| compound | space group | functional | volume per atom [Å^3/atom] | observed |
|---|---|---|---|---|
| Mg4Cd10SnTe16 | I-42m, tetragonal | r2SCAN+rVV10 | 34.6 | - |
| Pd3Cu | P2/m, monoclinic | r2SCAN | 14.2 | - |
| NiPd3Be4 | P4/mmm | r2SCAN | 10.5 | - |
| Y(O2)(OH)·3H2O | P2_1/m, monoclinic | r2SCAN+rVV10 | 8.9 | - |
| Pd5Te6 | P-31m, trigonal | r2SCAN | 22.9 | - |
| FeInTeO6 | P321, trigonal | r2SCAN+rVV10 | 11.5 | - |
| AlTiNbO6 | I4 | PBEsol | 12.7 | - |
| Fe5AsTe3 | P4mm, tetragonal | r2SCAN | 20.7 | - |
| Cs3Sc8Th3Se16 | R-3m, rhombohedral | r2SCAN | 27.5 | - |
| CdZnTe2 | I-42d | r2SCAN+rVV10 | 31.2 | - |
| Co3SbTe2 | Cmcm, orthorhombic | r2SCAN | 18.4 | - |
| Cu2Mn3(AsO4)3 | C2/c | r2SCAN+U | 12.7 | - |
| Tl3Ga3(TeO6)(AsO4)2 | P321 | HSE06 | 14.9 | - |
| CsRbNa2ZrO4 | Ima2 | r2SCAN+rVV10 | 19.2 | - |
| Y4Pt9Al24 | C2/m, monoclinic | r2SCAN | 16.9 | - |
| SiCl2 | Cmcm | r2SCAN+rVV10 | 28.6 | SiCl2 (C2/c): volume = 30.35 Å³/atom (293 K, diffraction) |